Formula & Space group & lab value & Method & Mean atomic volume [A^3/atom] \\
\hline
Y4Ir2Ga & R-3m & - & r²SCAN & 23 \\
Hf3N & R-3c & - & r²SCAN & 17 \\
Ag6SeF5 & C2/m & - & r²SCAN & 15 \\
Y3NiSn5 & P-62m & - & r²SCAN & 24 \\
AgSe6I2 & P-1 & - & r2SCAN+rVV10 & 29 \\
Cs4Ag6S5 & P31m & - & r2SCAN+rVV10 & 32 \\
GdNiSi2 & Cmcm & - & r²SCAN & 16 \\
Zr2VPd4As4 & Pm & - & r²SCAN & 18 \\
C6H6O6U & Pnnm & volume 12.02 Å³/atom (300 K, diffraction) & r2SCAN+rVV10 & 11 \\
La2YMg & P4/mmm & - & r²SCAN & 34 \\
Mg4ZrAu5 & P4/mmm & - & r²SCAN & 18 \\
Ni3Zn22 & C2/m & - & r²SCAN & 14 \\
Mg5PdIn2Ga2 & P4/mbm & - & r²SCAN & 21 \\
NbNi15Ge4 & P4/mmm & - & r²SCAN & 11 \\
Li3Pb2NpSe6 & C2/m & - & r2SCAN+rVV10 & 24 \\
Cs2Na3InO4 & P21/c & - & r²SCAN & 19 \\
LaPt4Ag & F-43m & - & r²SCAN & 19 \\
La3Pt4Zn4 & Immm & - & r²SCAN & 20 \\
RbCeTe4 & P4/nbm & - & r2SCAN+rVV10 & 37 \\
Ce2TiTaN5 & Cmc21 & - & r²SCAN & 13 \\
TaNi4Ag & F-43m & - & r²SCAN & 12 \\
TiMnCo4 & F-43m & - & r²SCAN & 12 \\
A-site-ordered perovskite YCu3Mn4O12 & - & volume 9.54 Å³/atom (diffraction) & r2SCAN+U & 10 \\
La3Ni4Zn4 & Immm & - & r²SCAN & 18 \\
Sc6Ag5In & Cmmm & - & r²SCAN & 20 \\
Cs2Ba(O2)2 & I-42d & - & r²SCAN & 23 \\
C22H26O4 & P-1 & - & r2SCAN+rVV10 & 9 \\
NbPt3Al2 & P4/mmm & - & r²SCAN & 15 \\
Zr2RuB6 & Pbam & - & r²SCAN & 10 \\
CsNaUCl6 & P-31c & - & r2SCAN+U & 37 \\
mertieite (Pd8Sb3) & - & volume 16.37 Å³/atom (diffraction) & r²SCAN & 17 \\
Hf4In2CN & P-3m1 & - & r²SCAN & 17 \\